DFT results

We ran PBE+D3 on rock-salt NaI and found that its average volume per atom is 32.1 Å^3/atom. As measured, NaI (Fm-3m) has a volume of 33.90 Å³/atom (diffraction).
When diamond (C) is calculated with optB86b-vdW, the zone-center TO phonon frequency is 1295 cm^-1 and the ωLO(Γ) is 1295 cm^-1. In experiments on it, the zone-centre TO phonon is 39.9 THz (diamond, Raman spectroscopy) and the zone-centre LO phonon is 1335 cm⁻¹ (diamond).